{"formula": "InSb", "sg": "P42/mnm", "xc": "DFT (r2SCAN)", "energy of formation [eV per atom]": -0.18, "experiment": "InSb (F-43m): formation enthalpy -7.44 kcal/mol (298 K)"}
{"formula": "LiO2 (lithium superoxide)", "sg": "R-3m, rhombohedral", "xc": "r2SCAN+rVV10", "volume [Å³ per atom]": 8.8, "experiment": "LiO2 (Fm-3m): volume 8.59 Å³/atom (diffraction)"}